formula  symmetry  method  bulk modulus B0 [GPa]  experiment
Cu₂CdGeTeSe₃  Cm, monoclinic  r2SCAN+rVV10  63  -
CuSbS2  Pnma  r2SCAN  21  bulk modulus = 49 GPa (single crystal, synchrotron single-crystal XRD in neon)